LaCuSTe [P2_1/c, monoclinic], -0.75% biaxial strain parallel to (010) | PBE+D3 | volume 23.2 A^3/atom; vs measured: unstrained LaCuSTe (P21/c): volume 23.46 Å³/atom (153 K, diffraction)
SrMnCoAs2 [I-4m2], +0.8% biaxial strain in the (001) plane | PBEsol (remark: doubtful) | strain energy -1.175 meV per atom